DFT results

[r2SCAN] ScBi2S4I [P4/mmm]: atomic volume = 33.6 Å³ per atom
[PBE+D3(BJ)] GeSi2O6 [C222], at 3 GPa (remark: doubtful): hole eff. mass (directional harmonic avg.) = 2.656 m_0
[LDA] hexagonal YAlO3 [P63/mmc], at 4 GPa (remark: doubtful: it includes the strain energy of another functional's geometry): ΔH relative to R32 = -131.2 meV per atom
[PBE+D3(BJ)] HfZrS4 [C2/m], +0.5% biaxial strain in the (100) plane (remark: doubtful): electron band mass = 0.60 m_0
[PET-OMat-S (machine-learned potential)] Ta2Nb2CN3 [P3m1], +1.5% biaxial strain in the (0001) plane, other dimensions held: E(ε) − E(0) = 11.30 meV per atom, mean in-plane stress σ∥ (positive = tensile) = 10.68 GPa
[PBEsol] CaRuO2Se [P4/mmm] (remark: doubtful): net spin moment = 0.06 μB per atom
[rev-vdW-DF2] SiGeC2 [P-6m2], -2.25% biaxial strain in the (10-10) plane: lattice parameter c = 6.777 Å, density ρ = 3.570 g/cm^3, mean nearest-neighbor separation = 1.811 Å, shortest C–neighbor distance in the first coordination shell = 1.810 Å, longest center-to-vertex distance in the C coordination polyhedron = 1.827 Å, perpendicular strain ε⊥ along the (10-10) normal = 0.782 %
[CHGNet 0.3.0 (machine-learned potential)] Ge2N2O [Cc]: atomic volume = 13.6 Å³ per atom [lab value: Ge2N2O (Cmc21): volume = 13.68 Å³/atom (diffraction)]
[LDA] BaSr2Zr3O9 [P4/mmm] (remark: doubtful: it includes the strain energy of another functional's geometry): E_f = -3.64 eV atom⁻¹
[PBE] TiCoNiAl [Pmmm]: E_f = -0.50 eV atom⁻¹
[PBE] SnSiO4 [C2], -3% biaxial strain in the (100) plane: E(ε) − E(0) = 6.177 meV per atom, mean in-plane stress σ∥ (positive = tensile) = -1.488 GPa
[GLLB-SC] vacancy-ordered double perovskite rubidium hexabromostannate, -2.25% biaxial strain in the (001) plane, other dimensions held: calculated VBM–CBM gap = 2.55 eV